Within DFT-PBE, Sn2InAu (P-3m1) is found to have a mean atomic volume of 27.3 Å3/atom.
Within DFT-r2SCAN, InS (I4/mcm) is found to have a formation energy of -0.58 eV/atom. In experiments on InS (Pnnm), the formation enthalpy is -133.9 kJ/mol (298 K).
Within GFN1-xTB (tight binding), C (Fd-3m) (+1% biaxial strain in the (001) plane) is found to have a calculated band gap of 5.66 eV. When unstrained C (diamond, Fd-3m) is measured, the band gap is 5.45 eV (298 K).
Sn3SSe2 (P-3m1) (with the lattice vectors of Pb3SSe2) was studied in DFT (LDA), where its calculated band gap equals 0.00 eV.
Within DFT-PBEsol, WMoS3Se (P3m1) (-4.5% uniaxial strain along [0001]) is found to have a calculated smallest valence-to-conduction band gap at the same k-point of 1.148 eV.
LaAu3 (Fm-3m) (with the lattice vectors of Mg3La) was studied in vdW-DF-cx (remark: without LO-TO splitting), where its highest optical phonon frequency at Γ equals 94 cm-1.
Within DFT (LDA), an isolated sheet of As2Se3 (+2.4% uniaxial strain along the shortest lattice vector, other dimensions fixed) is found to have an ionization energy of 5.42 eV.
B4 MgO was studied in DFT-PBEsol (remark: without LO-TO splitting), where its highest optical phonon frequency at Γ equals 521 cm-1. In experiments on MgO (rocksalt, Fm-3m), the highest zone-centre phonon is 396.5 cm⁻¹ (single crystal, 295 K, infrared reflectance).
Within rev-vdW-DF2, Si4C3Ge (R3m) is found to have a lattice parameter along the a axis of 3.048 angstrom, a cell length c of 39.87 angstrom, a ρ_calc of 3.431 g cm⁻³ and an average nearest-neighbor distance ⟨dNN⟩ of 1.957 angstrom.
Within SevenNet-l3i5 (machine-learned potential), SnHfPb2O6 (Fm-3m) is found to have a mean atomic volume of 14.2 Å3/atom.
Within SevenNet-0 (machine-learned potential), WN (Fm-3m) is found to have a mean atomic volume of 10.4 Å3/atom. Experiment gives WN (P-6m2) a volume of 10.23 Å³/atom (diffraction).
Within MACE-MPA-0 (machine-learned potential), CrPO2S2 (Cmmm) (remark: doubtful: it relaxed to a cell whose proportions differ from the given one's by over 8%) is found to have a shear modulus (VRH average) of 54.81 GPa and a modulus of elasticity (Hill average) of 144.3 GPa.